DFT results

HSE03 predicts that CsRbSnI6 (space group F-43m) has a calculated minimum direct band gap of 0.495 eV. MACE-MPA-0 (machine-learned potential) gives Hf$_2$PbBaO$_6$ (space group P4/mmm) a Hill shear modulus of 90.05 GPa, a modulus of elasticity (Hill average) of 229.3 GPa, a single-crystal elastic constant C11 of 308.9 GPa, a single-crystal elastic constant C12 of 101.7 GPa, a single-crystal elastic constant C13 of 96.03 GPa and a single-crystal elastic constant C33 of 309.0 GPa. PET-OMat-S (machine-learned potential) predicts that Al$_6$NiCoRu (space group P$\bar{3}$m1) (+2% (0001) biaxial strain) has a strain-induced change in total energy of 6.077 meV atom⁻¹ and an average in-plane stress (tensile positive) of 3.098 GPa. MACE-MPA-0 (machine-learned potential) predicts that ZnMnSe$_2$ (space group P3m1) (ε$_{biax}$ = -2.4% in the (11$\bar{2}$0) plane, all other strains zero) has a strain-induced change in total energy of 10.15 meV atom⁻¹ and an average in-plane stress (tensile positive) of -2.834 GPa. TPSS gives W$_3$Ta$_4$ZrC$_8$ (space group R3m) (-2.4% (0001) biaxial strain) an average DOS within approximately ±0.4 eV of the Fermi level of 0.368 states/eV per atom and an average in-plane stress (tensile positive) of -13.64 GPa. TPSS gives HfZrH$_2$ (space group Pmm2) a calculated band-gap energy of 0.00 eV. DFT-LDA gives CdBaAsF (space group P4/nmm) a m$_e$* of 0.24 m_e. GGA-PBEsol predicts that TaK$_2$AsO$_6$ (space group Fm$\bar{3}$m) (remark: without LO-TO splitting) has a highest optical phonon frequency at Γ of 860 cm^-1. PET-OMat-S (machine-learned potential) predicts that NiCuIn (space group P63/mmc) has a formation enthalpy of 0.03 eV per atom. PET-OMat-S (machine-learned potential) gives ScZrCo2In (space group Cmmm) (at 7.5 GPa) a mean atomic volume of 16.1 Å³ per atom. r²SCAN gives MnB2 (space group P6/mmm) (remark: not the ground state; doubtful) a mean atomic volume of 8.0 Å³ per atom. Experiment gives it a volume of 7.93 Å³/atom (diffraction). MACE-MPA-0 (machine-learned potential) predicts that Pb$_2$AgAu (space group Fm$\bar{3}$m) has a Hill shear modulus of 4.58 GPa, a modulus of elasticity (Hill average) of 13.33 GPa, a single-crystal elastic constant C11 of 53.11 GPa, a single-crystal elastic constant C12 of 49.22 GPa, a single-crystal elastic constant C44 of 8.02 GPa and a ν$_H$ of 0.456. GGA-PBE gives BaSrHf2O6 (space group Fm-3m) a m$_e$* of 0.48 m_e. HSE06@PBE predicts that α-MoCl$_3$ (-2.4% (001) biaxial strain) has a highest spin magnetic moment among all atomic sites of 1.447 μ_B. GGA-PBEsol gives PdHg2Zn (space group Pmm2) (+1.5% biaxial strain in the (001) plane) a first-shell Hg bond distance (max.) of 3.132 Å and an out-of-plane strain normal to (001) of -2.697 %. MACE-MPA-0 (machine-learned potential) gives Ga$_3$InAl$_2$Sb$_6$ (space group P31m) (+2.4% (0001) biaxial strain) a mean atomic volume of 31.8 Å³ per atom.